Calculated properties

| crystal | symmetry | lab value | method | remark | result |
|---|---|---|---|---|---|
| Mn2 O6 Zr1 | No. 162 | - | HSE06 hybrid DFT | not the ground state | harmonic average of the effective mass of holes over crystal directions 1.665 m_0; maximum spin magnetic moment on a single atom 2.709 μ_B |
| Ag1 Au3 Cs6 I2 | No. 107 | - | GGA-PBEsol | - | harmonic average of the effective mass of holes over crystal directions 0.331 m_0; shear modulus (VRH average) 7.59 GPa; E<sub>VRH</sub> 19.03 GPa; maximum phonon frequency at Γ (simulation cell) 78.87 cm⁻¹; ΔH<sub>mix</sub> relative to Cs<sub>3</sub>Au<sub>2</sub>I (P4/mmm) and Cs<sub>3</sub>Ag<sub>2</sub>I (P4/mmm) 1.230 meV atom⁻¹; Poisson's ratio ν<sub>H</sub> in the Hill approximation 0.253 |
| Al2 As3 Ga1 | No. 146 | - | r2SCAN meta-GGA | - | harmonic average of the effective mass of holes over crystal directions 0.260 m_0 |
| Mg5 O6 V1 | No. 12 | - | HSE06 hybrid DFT | - | harmonic average of the effective mass of holes over crystal directions 5.158 m_0; maximum spin magnetic moment on a single atom 2.391 μ_B |
| Cu4Zn2SiGeSe5S3 | P1 | - | AM05 | - | harmonic average of the effective mass of holes over crystal directions 0.316 m_0 |
| YTaO4 | Cmc21 | YTaO4 (P2/c): Young's modulus 182 GPa (film, nanoindentation) | GGA-PBEsol | - | harmonic average of the effective mass of holes over crystal directions 2.095 m_0; shear modulus (VRH average) 71.54 GPa; E<sub>VRH</sub> 175.8 GPa; Poisson's ratio ν<sub>H</sub> in the Hill approximation 0.229; polycrystalline longitudinal sound velocity 5.362 km s⁻¹ |
| K1 O2 Rb5 Te1 | No. 123 | - | GGA-PBEsol | doubtful: the gap is so narrow that the bands may be inverted | harmonic average of the effective mass of holes over crystal directions 1.153 m_0 |
| F6 K1 La1 Sr1 | No. 143 | - | DFT-LDA | doubtful | harmonic average of the effective mass of holes over crystal directions 2.000 m_0 |
| TlGaCl6 | R-3 | - | r²SCAN+D3(BJ)-ATM | - | harmonic average of the effective mass of holes over crystal directions 1.973 m_0 |
| O11 Sc2 Ti4 | No. 12 | - | r2SCAN meta-GGA | - | harmonic average of the effective mass of holes over crystal directions 2.234 m_0 |
| Ba1 Se3 | No. 63 | - | HSE06 hybrid DFT | - | harmonic average of the effective mass of holes over crystal directions 0.640 m_0 |
| O1 Pb2 S1 Sr6 | No. 225 | - | SOGGA11 | - | harmonic average of the effective mass of holes over crystal directions 0.089 m_0; shear modulus (VRH average) 24.00 GPa; E<sub>VRH</sub> 56.30 GPa; maximum phonon frequency at Γ (simulation cell) 264.3 cm⁻¹; Poisson's ratio ν<sub>H</sub> in the Hill approximation 0.173; polycrystalline longitudinal sound velocity 3.545 km s⁻¹ |
| Ca3 S4 Te2 Zn3 | No. 156 | - | TASK | - | harmonic average of the effective mass of holes over crystal directions 0.803 m_0 |
| Ba1 Ca1 Se4 Sr2 | No. 10 | - | AM05 | - | harmonic average of the effective mass of holes over crystal directions 0.418 m_0 |
| K1 N2 P1 | No. 227 | - | r2SCAN meta-GGA | doubtful | harmonic average of the effective mass of holes over crystal directions 0.706 m_0 |
| N4 Si2 Sr1 Zn1 | No. 82 | - | rMGGAC | - | harmonic average of the effective mass of holes over crystal directions 1.717 m_0 |
| Cd1 Cl2 H2 Mg1 O2 | No. 156 | - | r2SCAN meta-GGA | - | harmonic average of the effective mass of holes over crystal directions 1.252 m_0 |
| K2 Li2 Se1 Te1 | No. 99 | - | MS-PBEl | doubtful | harmonic average of the effective mass of holes over crystal directions 0.827 m_0 |
| Ge1 Pt2 Si1 Ti2 | No. 160 | - | optB88-vdW | - | harmonic average of the effective mass of holes over crystal directions 0.734 m_0 |
| Bi1 Ge1 Se3 | No. 162 | - | optPBE-vdW | - | harmonic average of the effective mass of holes over crystal directions 0.304 m_0 |
| Ge1 N4 Si1 Zn2 | No. 7 | - | r²SCAN+D3(BJ)-ATM | - | harmonic average of the effective mass of holes over crystal directions 1.082 m_0 |
| Al1 Ga1 Sb2 | No. 25 | - | vdW-DF-cx | - | harmonic average of the effective mass of holes over crystal directions 0.094 m_0 |
| Hg1 S3 Se3 Zn5 | No. 156 | - | GGA-PBEsol | - | harmonic average of the effective mass of holes over crystal directions 0.294 m_0; shear modulus (VRH average) 27.34 GPa; E<sub>VRH</sub> 72.29 GPa; stiffness matrix element C11 109.0 GPa; stiffness matrix element C12 47.61 GPa |
| BiNbO4 | Cmc21 | - | GGA-PBEsol | - | harmonic average of the effective mass of holes over crystal directions 1.458 m_0 |
| MgInBr2Cl | P4/mmm | - | LAK | - | harmonic average of the effective mass of holes over crystal directions 0.608 m_0 |
| Al1 Cd1 Ga3 O8 Zn1 | No. 2 | - | GGA-PBEsol | doubtful | harmonic average of the effective mass of holes over crystal directions 1.937 m_0 |
| Ca1 Mg1 Se2 | No. 63 | - | LMBJ | - | harmonic average of the effective mass of holes over crystal directions 0.535 m_0 |
| Al1 Ga1 O6 Zn3 | No. 160 | - | r²SCAN+D4 | - | harmonic average of the effective mass of holes over crystal directions 1.200 m_0 |
| NaLa2RuO6 | C2/m | NaLa2RuO6 (monoclinic double perovskite, P21/c): ordered moment 1.87 μB (for Ru, 4 K, neutron powder diffraction) | HSEsol | not the ground state | harmonic average of the effective mass of holes over crystal directions 2.044 m_0; shear modulus (VRH average) 37.14 GPa; E<sub>VRH</sub> 100.1 GPa; maximum spin magnetic moment on a single atom 1.813 μ_B; Poisson's ratio ν<sub>H</sub> in the Hill approximation 0.348; polycrystalline longitudinal sound velocity 4.968 km s⁻¹ |
| Al3 Ga1 In2 P6 | No. 115 | - | AK13 | - | harmonic average of the effective mass of holes over crystal directions 0.402 m_0 |
| Cu4 Li1 Na3 S4 | No. 12 | - | HSE12s | - | harmonic average of the effective mass of holes over crystal directions 0.370 m_0; maximum phonon frequency at Γ (simulation cell) 334.0 cm⁻¹; ΔH<sub>mix</sub> relative to NaCuS (P63/mmc) and LiCuS (P63/mmc) 7.881 meV atom⁻¹ |
| Al4 Si1 Sn1 Te2 | No. 82 | - | r²SCAN-L | - | harmonic average of the effective mass of holes over crystal directions 0.253 m_0 |